[r2SCAN] Y12Ru3In2 (space group I4/mmm): log moment slope with log volume = 4.71, hydrostatic bulk modulus = 55.5 GPa
[r2SCAN] cubic Pt₄Sn₁₂Bi (space group Im3̄): electrons per atom (filled shells, Bi 6s) = 1.9, band centre from the Fermi level (filled shells, Bi 6s) = -10.99 eV, electrons per atom (filled shells, Bi 6p) = 2.8, band centre from the Fermi level (filled shells, Bi 6p) = -2.70 eV
[r2SCAN shifted to the HSE06 gap+SOC] monoclinic SrCa₂PbSe₄ (space group P2/m): refractive index at long wavelengths = 2.56, electronic permittivity = 6.58, refractive index at 589 nm = 2.82, birefringence at long wavelengths = 0.042, birefringence at 589 nm = 0.068, onset of direct absorption at 1 per μm = 2.55 eV
[r2SCAN+U] tetragonal NiCo₂F₆ (space group P4₂/mnm): field gradient Vzz (Ni) = -1.32 ×10²¹ V/m², field gradient's asymmetry (Ni) = 0.12, quadrupole coupling size (Ni) = 5.16 MHz, highest NQR line (Ni) = 2.59 MHz, field gradient Vzz (Co) = -9.89 ×10²¹ V/m², field gradient's asymmetry (Co) = 0.10
[r2SCAN] Y3HfRu4 (space group R-3m), 99Ru Mössbauer spectrum: mean isomer shift against Ru metal = -0.17 mm/s
[r2SCAN+SOC] monoclinic RaLu₂F₈ (space group C2/m): valence spin splitting = 0.00 meV, valence spin splitting coefficient α = 0.00 eV Å, conduction spin splitting = 0.00 meV, conduction spin splitting coefficient α = 0.00 eV Å
[r2SCAN+rVV10] rhombohedral AgBiIn₄Se₈ (space group R3m): mean Bader charge (Ag) = 0.36 e, mean Bader charge (Bi) = 1.18 e, mean Bader charge (In) = 1.23 e, mean Bader charge (Se) = -0.81 e
[r2SCAN] tetragonal BaCoRhAs₂ (space group I4̄m2): volume = 21.0 Å³/atom
[r2SCAN+SOC] C12H10N2S6 (space group P-1): valence spin splitting = 0.00 meV, valence spin splitting coefficient α = 0.00 eV Å, conduction spin splitting = 0.00 meV, conduction spin splitting coefficient α = 0.00 eV Å
[r2SCAN] monoclinic Cs₃PO₃S (space group P2₁/m): nearest neighbours (P–O) = 1.53 Å, nearest neighbours (P–S) = 2.11 Å, nearest neighbours (Cs–O) = 2.93 Å
[r2SCAN+rVV10] Ba3GeCl2 (space group Immm): colour CIELAB (L*) = 56, colour CIELAB (a*) = -1, colour CIELAB (b*) = -3, colour CIELAB (C*) = 3
[r2SCAN+rVV10] cubic Cs₂LiSbCl₆ (space group Fm3̄m): volume = 28.2 Å³/atom
[r2SCAN] monoclinic Na₂MgHf₂S₆ (space group C2/m): quadrupole coupling size (Mg) = 2.16 MHz, highest NQR line (Mg) = 0.648 MHz, field gradient Vzz (Hf) = 1.00 ×10²¹ V/m², field gradient's asymmetry (Hf) = 0.11, quadrupole coupling size (Hf) = 81.6 MHz, highest NQR line (Hf) = 17.5 MHz
[r2SCAN] orthorhombic ordered Hf₀.₇Zr₀.₃ (space group Immm): nearest neighbours (Hf–Zr) = 2.84 Å, nearest neighbours (Hf–Hf) = 3.09 Å
[GW (G0W0@r2SCAN)] tetragonal BaHfN₂ (space group P4/nmm): computed band gap = 2.52 eV; vs lab value: band gap = 2.17 eV (polycrystal, optical absorption edge)
[r2SCAN] tetragonal LaCo₂As₂ (space group I4/mmm): field gradient Vzz (La) = -2.29 ×10²¹ V/m², field gradient's asymmetry (La) = 0.00, quadrupole coupling size (La) = 11.4 MHz, highest NQR line (La) = 2.44 MHz, field gradient Vzz (Co) = -3.14 ×10²¹ V/m², field gradient's asymmetry (Co) = 0.00
[r2SCAN] hexagonal Zr₄SnN₂S (space group P6̄m2): energy of formation = -1.52 eV/atom
[r2SCAN+U] orthorhombic CuMg₁₄CoO₁₆ (space group Pmmm): volume = 9.3 Å³/atom
[r2SCAN+rVV10] rhombohedral KHoS₂ (space group R3̄m): electron density of states mass = 1.4 m_e, effective density of conduction states at 300 K = 4e+19 per cm³, distance to the next conduction band = 2.64 eV, hole mass = 0.84 m_e, hole density of states mass = 1.7 m_e, effective density of valence states at 300 K = 5.3e+19 per cm³
[r2SCAN] Hf2Zr3Ni2 (space group C2/m): field gradient Vzz (Hf) = -4.96 ×10²¹ V/m², field gradient's asymmetry (Hf) = 0.90, quadrupole coupling size (Hf) = 405 MHz, highest NQR line (Hf) = 79.2 MHz, field gradient Vzz (Ni) = 5.76 ×10²¹ V/m², field gradient's asymmetry (Ni) = 0.48
[r2SCAN] Cs2PdF6 (space group Fm-3m): mean electron mass = 5.30 m_e
[r2SCAN] monoclinic Ta₂V₄Ge₃N₃ (space group C2/c): states at Fermi level with spin-orbit coupling = 0.51 per eV per atom
[r2SCAN] monoclinic CaNi₃P₂ (space group C2/m): volume = 13.7 Å³/atom
[r2SCAN shifted to the HSE06 gap] orthorhombic CaFeB₁₄ (space group Imma): computed onset above band gap = 0.30 eV, onset of direct absorption at 10 per μm = 1.94 eV, direct absorption at 589 nm = 23 per μm, efficiency of an ideal solar cell 0.5 μm thick by direct absorption = 22.5 %